Simulation summary

compound & space group & case & theory & remark & result & observed \\
\hline
LaPdH3 & Pm-3m & - & r2SCAN & - & average volume per atom 11.3 A^3/atom & - \\
Ca2Pd2Sn & Fdd2 & - & r2SCAN & - & average volume per atom 23.2 A^3/atom & - \\
CoSbS & P2_13 & - & r2SCAN & - & volumetric mass density 7.12 g/cm³; energy relative to competing phases 21 meV atom⁻¹; cohesive energy 3.76 eV atom⁻¹ & density = 7.08 g/cm³ (ullmannite type, 298 K, high-pressure modification, X-ray density) \\
La(CN2)F & Cmcm & - & HSE06 & - & ΔHf -1.77 eV atom⁻¹ & - \\
KCa4(BO3)3 & Amm2 & - & r2SCAN & - & average volume per atom 11.9 A^3/atom & KCa4(BO3)3 (Ama2): volume = 11.74 Å³/atom (295 K, diffraction) \\
rock-salt LaS & Fm-3m & - & r2SCAN & - & average volume per atom 25.5 A^3/atom & volume = 25.08 Å³/atom (diffraction) \\
AgAl & P2_13 & compare: mixture & RPBE & - & volume calculated with the RPBE functional 17.59 A^3/atom; RPBE enthalpy of formation ΔHf at 0 K -0.006 eV atom⁻¹ & AgAl (R-3m): volume = 17.18 Å³/atom (diffraction) \\
Mg2Sn(CN2)N2 & I-4m2 & - & HSE06 & - & average volume per atom 13.8 A^3/atom & - \\
WC-type TaC & P-6m2 & - & r2SCAN & - & volumetric mass density 13.86 g/cm³; energy relative to competing phases 428 meV atom⁻¹; cohesive energy 8.05 eV atom⁻¹; electronic DOS g(EF) 0.38 per eV per atom & TaC (NaCl type, Fm-3m): density = 14.5 g/cm³ (X-ray density); TaC (cubic, Fm-3m): cohesive energy = 8.51 eV per atom (atomization energy from thermochemical data at 298 K) \\
Sr2GaNbO6 & I4/mmm & - & DD-r2SCANH with spin-orbit coupling & - & computed bandgap energy 5.39 eV & Sr2GaNbO6 (I4/m): band gap = 3.8 eV (powder, diffuse reflectance) \\
ordered Cs0.25Li0.75Cl & I-4m2 & - & HSE06 & - & computed smallest valence-to-conduction band separation at the same k-point 6.95 eV & - \\
NaMgBN2 & I-4m2 & - & r2SCAN & without LO-TO splitting & ω_max(Γ) 1782 1/cm & - \\
high-temperature tetragonal NbO(PO4) & - & - & r2SCAN & - & average volume per atom 12.2 A^3/atom & NbO(PO4) (P4/n): volume = 11.97 Å³/atom (298 K, diffraction) \\
Y3CuC4 & Immm & wavelength: 633, thickness: 10 & PBE & - & a* (redness/greenness) 6; color coordinate b* 3; C*ab 7; planar-surface αs 54 %; VLT of a 10 nm film 46 %; width of the hyperbolic energy window 0.00 eV & - \\
Cd3IBr5 & Pmn21 & - & r2SCAN & - & net spin moment 0.00 μB/atom & - \\
BeHfF6 & Cmcm & - & r2SCAN & - & clamped-ion dielectric permittivity ε(∞) 2.04; lowest optical phonon frequency at Γ -73 1/cm; maximum zone-center phonon frequency with LO-TO splitting 951 1/cm & - \\